monoclinic Dy₂O₃ (#12) by DFT (r2SCAN) → atomic volume 13.7 Å^3/atom [experiment: Dy2O3 (Ia-3): volume 15.01 Å³/atom (diffraction)]
SrNi2(PO4)2·2H2O (C2/m) by r2SCAN+U → atomic volume 9.5 Å^3/atom [experiment: volume 9.52 Å³/atom (296 K, diffraction)]